- Ga₄PBi₂Sb (space group I4̄2m, tetragonal), pressurized to 1.5 GPa: DFT-PBEsol mean atomic volume 26.8 Å3/atom
- Ru₂PtNi (space group P6̄m2, hexagonal): DFT (LDA) mean atomic volume 12.9 Å3/atom
- Cd₂Cl₃Br (space group P3m1, trigonal): PBE+D3(BJ) mean atomic volume 26.0 Å3/atom
- SnPbSTe (space group R3m, rhombohedral): DFT (LDA) mean atomic volume 35.6 Å3/atom
- SiGe (space group P6₃/mmc, hexagonal): GFN1-xTB (tight binding) mean atomic volume 18.6 Å3/atom
- MoSeS (space group P-3m1): rev-vdW-DF2 mean atomic volume 19.3 Å3/atom
- HfTaNiSi2 (space group I-4m2): DFT-PBEsol mean atomic volume 15.5 Å3/atom
- In₂ScGaO₆ (space group R3, rhombohedral): DFT-PBE mean atomic volume 12.1 Å3/atom
- cubic strontium titanium trioxide (space group Pm3̄m, cubic), pressurized to 1.5 GPa: rigid-ion Morse (force field) mean atomic volume 12.0 Å3/atom; vs lab value: SrTiO3 (Pm-3m) at ambient pressure: volume = 11.91 Å³/atom (diffraction)
- tsumoite (bismuth monotelluride): r2SCAN+rVV10 mean atomic volume 34.9 Å3/atom; vs lab value: volume = 33.94 Å³/atom (diffraction)
- NiCoSi4 (space group R-3m), at 1.5 GPa: DFT-PBEsol mean atomic volume 12.6 Å3/atom
- K₂CuLaCl₆ (space group Fm3̄m, cubic): DFT-PBEsol mean atomic volume 27.9 Å3/atom